DFT results

C2H6Zn in P21/c by r2SCAN+D3(BJ) → mean atomic volume 9.3 Å^3/atom; vs lab value: volume 10.61 Å³/atom (150 K, diffraction)
CdGeO₅Sn in C2/c by RS-DDH → computed energy band gap 4.03 eV
Sr2FeAsO6 in I4/m, spins ferromagnetic by LDA → magnetization M 0.50 μ_B/atom
Cd3SSe2 in P3m1, +3.6% uniaxial strain along [0001], other dimensions held by PBE0@PBE → computed energy band gap 1.99 eV
Co₂MoPt in I4/mmm, under 5 GPa pressure by optB88-vdW → mean density of states in a window of roughly ±0.4 eV centred on EF 1.197 states/eV per atom, maximum spin magnetic moment on a single atom 0.690 μ_B
Nb₂NiSb in P2₁/m, constrained to the Nb₂NiAs lattice by SG4 → computed energy band gap 0.00 eV
Mg2BO3F in R-3c by r2SCAN → formation energy from the elements -3.00 eV/atom
La₃Lu₂O₉Y in P3m1, -1% (101̄0) biaxial strain by r2SCAN (remark: doubtful) → harmonic mean of the directional hole effective masses 3.864 m0